Simulation summary

PBEsol gives NaRuF₆ (P312) a shear modulus (Hill average) of 8.09 GPa, a Young's modulus (Hill average) of 21.01 GPa, an elastic constant C11 of 23.25 GPa, an elastic constant C12 of 10.89 GPa, an elastic constant C13 of 14.51 GPa and an elastic constant C33 of 35.13 GPa.
r2SCAN predicts that fct iron platinum (at 12 GPa) (remark: without LO-TO splitting) has a highest zone-center phonon frequency of 269 cm⁻¹.
PET-OMat-S+D3(BJ) (machine-learned potential) predicts that MgPtO₃ (Cmcm) has a lowest optical phonon at the zone centre (negative if imaginary) of 82.12 cm⁻¹.
r2SCAN predicts that Sr₂ScTaO₆ (R3̄) has a formation energy of -3.51 eV per atom.
LDA gives NaSr₂LaS₄ (P2/m) a hole mass (harmonic mean over directions) of 0.861 m_e.
vdW-DF3-opt2 predicts that TiNi₂ (Cmcm) has a computed band gap of 0.00 eV.
rVV10 predicts that coloradoite (mercuric telluride) has a volume of 37.4 Å³ per atom. Measurements on it find a volume of 33.85 Å³/atom (diffraction).
r2SCAN+rVV10 predicts that ZrS₂ (zirconium(IV) sulfide) (R3̄m) (+3% biaxial strain in the (0001) plane) has an energy relative to the unstrained cell of 19.65 meV/atom and a mean in-plane stress, positive in tension of 4.361 GPa.
PBEsol gives LiAgIn₂S₄ (I4̄) a hole mass (harmonic mean over directions) of 0.453 m_e, a shear modulus (Hill average) of 16.04 GPa, a Young's modulus (Hill average) of 43.36 GPa, an elastic constant C11 of 59.75 GPa and an elastic constant C12 of 41.56 GPa.
r2SCAN predicts that Ru4CN2O (P2/m) has a mean distance from the Ru site to its 6 nearest neighbours of 2.181 Å.
PBEsol gives LaNiAs (I4₁md) a density of states within about 0.2 eV of the Fermi level of 0.552 states/eV per atom, a shear modulus (Hill average) of 45.52 GPa, a Young's modulus (Hill average) of 119.7 GPa, an elastic constant C11 of 168.7 GPa, an elastic constant C12 of 65.81 GPa and an elastic constant C13 of 80.39 GPa.
PBEsol gives NaAlSeS (C2) a computed band gap of 2.89 eV.
TPSS gives L12 MnNi₃ (Pm3̄m) a density of states within about 0.2 eV of the Fermi level of 0.837 states/eV per atom, a mean Fermi velocity of 3.049 10⁵ m/s, a spin polarisation near the Fermi level of 3.71 % and a largest spin moment on one atom of 3.332 μB. Measurements on it find an ordered moment of 3.2 μB (for Mn, ordered alloy).
r2SCAN+D3(BJ) predicts that Tl2Ga2Se3Te (R3m) (+2.4% biaxial strain in the (0001) plane, other dimensions held) (remark: without LO-TO splitting) has a highest zone-center phonon frequency of 274 cm⁻¹.
WC predicts that LiTaOsSi (F4̄3m) (remark: without LO-TO splitting) has a highest zone-center phonon frequency of 466 cm⁻¹.
PET-OMAD-S (machine-learned potential) gives ordered Al₀.₇₅Ga₀.₂₅ (Pm3̄m) a volume of 16.3 Å³ per atom.
optB88-vdW gives fluorite-type PtSn₂ (-1.2% biaxial strain in the (110) plane) a density of states within about 0.2 eV of the Fermi level of 0.384 states/eV per atom, a mean Fermi velocity of 8.651 10⁵ m/s, an energy relative to the unstrained cell of 2.443 meV/atom and a mean in-plane stress, positive in tension of -1.338 GPa.
HSE06 predicts that Nb₄TaW (P2/m) has a computed band gap of 0.00 eV.
PBEsol predicts that Ba₃SrN₄I₂ (P1) has a lowest optical phonon at the zone centre (negative if imaginary) of 57.52 cm⁻¹.
PET-OMat-S (machine-learned potential) predicts that CoBiSe (Pmn2₁) has a shear modulus (Hill average) of 51.94 GPa, a Young's modulus (Hill average) of 131.7 GPa, a Poisson's ratio (Hill average) of 0.268, a longitudinal speed of sound in a polycrystal of 4.139 km/s, a transverse speed of sound in a polycrystal of 2.332 km/s and an elastic Debye temperature of 284.1 K.
PBE0 predicts that H₂HgF₄ (C2/m) has a computed smallest direct gap of 5.531 eV.
PBEsol predicts that pyrochlore lutetium stannate (remark: without LO-TO splitting) has a highest zone-center phonon frequency of 734 cm⁻¹.
r2SCAN predicts that GaAl3P3Sb (P3m1) (remark: doubtful: the gap is so narrow that the bands may be inverted) has a mean electron effective mass of 0.18 electron masses.
r2SCAN gives LaCo₂GeSi (I4mm) a volume of 16.5 Å³ per atom.